Task: estimate the HSE06 result for AcGaO<sub>3</sub> (actinium gallium oxide) [Pm-3m, No. 221].
Answer: calculated band gap 4.91 eV

Task: estimate the r2SCAN+rVV10 result for selenium dioxide [P2<sub>1</sub>2<sub>1</sub>2<sub>1</sub>, No. 19].
Answer: calculated band gap 3.81 eV

Q: What does DD-RSH-CAM with spin-orbit coupling give for NaCaSnBrCl<sub>4</sub> [Cm, No. 8]?
A: The calculated band gap is 3.56 eV.

Q: What does HSE06 give for Li<sub>3</sub>CuH<sub>4</sub> (lithium copper hydride) [I-42m, No. 121]?
A: The calculated band gap is 3.20 eV.

Task: estimate the HSE06 result for SrCu<sub>3</sub>O<sub>4</sub> (strontium copper oxide) [Pm-3n, No. 223].
Answer: calculated band gap 2.27 eV

Task: estimate the G0W0 with spin-orbit coupling result for TlLa2VMo2O12 [P4/nbm].
Answer: calculated band gap 4.29 eV

Task: estimate the HSE06 result for BiInS<sub>3</sub> (bismuth indium sulfide) [Pnma, No. 62].
Answer: calculated band gap 2.26 eV
In the lab, BiInS3 (Pnma) shows a band gap of 1.3 eV (film, 500 nm, optical absorption).

Task: estimate the an optimally tuned hybrid with spin-orbit coupling result for Be<sub>3</sub>SiAs<sub>2</sub>Te<sub>2</sub> [P-4m2, No. 115].
Answer: calculated band gap 1.56 eV

Task: estimate the HSE06 result for Ag<sub>2</sub>ZnSiO<sub>4</sub> [I-4, No. 82].
Answer: calculated band gap 2.10 eV

Q: What does HSE06 give for SrZnSbH [R-3m, No. 166]?
A: The calculated band gap is 0.90 eV.

Q: What does HSE06+D3 give for BSF [P6<sub>3</sub>mc, No. 186]?
A: The calculated band gap is 4.99 eV.

Q: What does HSE06 give for KGa4AlSnP6 [P3m1]?
A: The calculated band gap is 0.91 eV.

Task: estimate the HSE06 result for MgHgZn<sub>2</sub>Se<sub>4</sub> (magnesium mercury zinc selenide) [I-42m, No. 121].
Answer: calculated band gap 1.98 eV

Q: What does HSE06 give for ReAsS [Pmn2<sub>1</sub>, No. 31]?
A: The calculated band gap is 0.00 eV.

Task: estimate the HSE06 result for CoSiSe [P2<sub>1</sub>/c, No. 14].
Answer: calculated band gap 1.29 eV

Q: What does r2SCAN give for Mg<sub>7</sub>Si<sub>2</sub>B<sub>10</sub> [P-6m2, No. 187]?
A: The calculated band gap is 0.00 eV.

Task: estimate the HSE06 result for CuTa<sub>3</sub>O<sub>8</sub> (copper tantalum oxide) [P-1, No. 2].
Answer: calculated band gap 2.11 eV

Task: estimate the HSE06 result for gallium nitride [P4<sub>2</sub>/mnm, No. 136].
Answer: calculated band gap 3.16 eV
In the lab, GaN (2H, P63mc) shows a band gap of 3.39 eV (300 K).

Task: estimate the HSE06 result for HgTe5 [P3221].
Answer: calculated band gap 1.29 eV

Q: What does r2SCAN give for Zr4Zn [I4/mmm]?
A: The calculated band gap is 0.00 eV.

Q: What does HSE06 give for calcite-type aluminum orthoborate [R-3c, No. 167]?
A: The calculated band gap is 7.96 eV.

Q: What does HSE06 give for Mg3In2GaAs3Se3 [P3m1]?
A: The calculated band gap is 0.41 eV.

Q: What does HSE06 give for YMg<sub>2</sub>SbO<sub>6</sub> [C2/m, No. 12]?
A: The calculated band gap is 5.21 eV.

Task: estimate the HSE06 result for rhombohedral LiIrSe2 [R-3m, rhombohedral].
Answer: calculated band gap 1.72 eV